Simulation summary

Crystal & Space group & Case & Theory & Remark & Result & lab value \\
\hline
Na$_{2}$H$_{2}$PCl & #6 & - & PET-OMat-S (machine-learned potential) & - & enthalpy of formation -0.67 eV per atom & - \\
Ta2WCN2 & P3m1 & - & MS2 & - & electronic DOS in a window of about ±0.2 eV centered on the Fermi energy 0.094 states/eV per atom & - \\
Sn3GeO8 & Pmmm & -1.5% biaxial strain in the (001) plane & HSE06@PBE & - & computed min. direct gap 2.897 eV & - \\
FeNbO$_{4}$ (iron(III) niobate) & #65 & - & PBE & not the ground state & maximum spin magnetic moment on a single atom 4.534 Bohr magnetons & - \\
FeTe (iron telluride) & #194 & - & WC & - & magnetic moment 1.14 μ_B/atom & - \\
Sn$_{3}$SiGe$_{2}$ & #44 & (001)-plane biaxial strain: +2% & r²SCAN & - & atomic volume 28.9 Å^3/atom & - \\
scandium indium gallium oxide (ScInGa$_{2}$O$_{6}$) & #146 & uniaxial [1$\bar{1}$00] strain of -3.6% & PBEsol & - & computed band gap 2.80 eV & - \\
BN (boron nitride) & - & 2D form & LDA (VWN) & - & computed band gap 4.56 eV & - \\
InBP$_{2}$ & #164 & - & PET-OMat-S (machine-learned potential) & doubtful: it includes the strain energy of another functional's geometry & enthalpy of formation 0.30 eV per atom & - \\
Li-Tl-Ga-Bi compound LiTl$_{3}$Ga$_{3}$Bi & #99 & applied [110]–[001] shear of +2.4% & PBE+D3 & doubtful & electronic DOS in a window of about ±0.2 eV centered on the Fermi energy 0.264 states/eV per atom & - \\
Au-In-Pt-Sn compound AuInPtSn & #216 & - & revPBE & - & electronic DOS in a window of about ±0.2 eV centered on the Fermi energy 0.516 states/eV per atom; ⟨v$_{F}$⟩ 8.606 10⁵ m/s & - \\
EuO (europium monoxide) & #225 & uniaxial [111] strain of +0.5% & MACE-MPA-0 (machine-learned potential) & - & atomic volume 16.5 Å^3/atom & unstrained EuO (Fm-3m): volume 17.01 Å³/atom (diffraction) \\
yttrium nickel aluminum sulfide (Y$_{3}$NiAlS$_{7}$) & #173 & (0001)-plane biaxial strain: -1% & PBE & not the ground state; doubtful & magnetic moment 0.02 μ_B/atom & - \\
LiNbO3-type lithium tantalate & - & (0001)-plane biaxial strain: -0.5% & PBE & - & electron band mass 1.01 mₑ & - \\
Zr3Co2Ni2Si5 & Pmm2 & - & MACE-MPA-0 (machine-learned potential) & - & atomic volume 15.8 Å^3/atom & - \\
WC-type CrC & P-6m2 & -2% biaxial strain in the (0001) plane & MACE-MPA-0 (machine-learned potential) & - & lowest zone-center optical phonon frequency (negative if imaginary) 426.4 cm⁻¹ & - \\
europium titanium oxide (Eu$_{3}$Ti$_{2}$O$_{7}$) & #139 & - & PBE+U & - & atomic volume 13.2 Å^3/atom & - \\
γ-TiCu & P4/nmm & - & revPBE & - & electronic DOS in a window of about ±0.2 eV centered on the Fermi energy 0.624 states/eV per atom & - \\
magnesium nickel fluoride (MgNiF$_{4}$) & #65 & - & PBE & - & electron band mass 2.12 mₑ & - \\
westerveldite (iron arsenide) & - & - & rSCAN & - & electronic DOS in a window of about ±0.4 eV centered on the Fermi energy 0.217 states/eV per atom; maximum spin magnetic moment on a single atom 1.662 Bohr magnetons & ordered moment 0.5 μB (orthorhombic MnP-type, powder, for Fe, 12 K, neutron diffraction) \\
Mg-Al-Sn compound Mg$_{6}$AlSn & #187 & (11$\bar{2}$0)-plane biaxial strain: +0.75% & PBE & - & lattice strain Δd/d$_{0}$ of the (11$\bar{2}$0) planes -0.556 % & - \\
GaInSc$_{2}$Y$_{4}$N$_{8}$ & #8 & (001)-plane biaxial strain: -2.4% & PBEsol & - & atomic volume 12.4 Å^3/atom & - \\
barium calcium titanium oxide (BaCaTi$_{2}$O$_{6}$) & #225 & (111)-plane biaxial strain: +0.75% & optB88-vdW & doubtful: the result may have an error that comes from the set-up or the analysis & electron band mass 0.58 mₑ & - \\
monoclinic InGaO3 & C2/m & - & PBEsol & - & enthalpy of formation -1.64 eV per atom & - \\
indium gallium telluride (InGa$_{3}$Te$_{4}$) & #156 & - & r²SCAN+D3(BJ) & - & atomic volume 31.7 Å^3/atom & - \\
Ti$_{3}$CN$_{2}$ & #164 & (11$\bar{2}$0)-plane biaxial strain: +1% & PBE & - & lattice strain Δd/d$_{0}$ of the (11$\bar{2}$0) planes -0.555 % & - \\
Bi$_{2}$DyO$_{4}$F & #123 & - & rSCAN & - & magnetic moment 0.63 μ_B/atom & - \\
KScTi2O6 & P4/mmm & - & PET-OMat-S (machine-learned potential) & - & elastic modulus C$_{44}$ 39.40 GPa; Poisson's ratio (Voigt–Reuss–Hill average) 0.330; v$_{L}$ (polycrystal) 8.149 km s⁻¹; transverse elastic wave velocity in the polycrystal 4.104 km s⁻¹; θ$_{D}$^el 605.7 K & - \\
lithium tantalum niobium oxide (Li$_{2}$TaNbO$_{6}$) & #148 & - & PBE & - & directionally averaged hole effective mass (harmonic mean) 1.843 mₑ & - \\
Ni$_{2}$Ba$_{3}$O$_{5}$F$_{2}$ & #139 & - & PBE+U & - & length of lattice vector a 3.942 angstrom; lattice parameter c 23.25 angstrom & - \\
VHfS$_{2}$Se$_{2}$ & - & 2D form & PBEsol & - & workfunction 5.47 eV & - \\
Mn-Fe-Ni compound MnFeNi$_{2}$ & #123 & (001)-plane biaxial strain: -3% & MEAM (force field) & - & atomic volume 11.3 Å^3/atom & - \\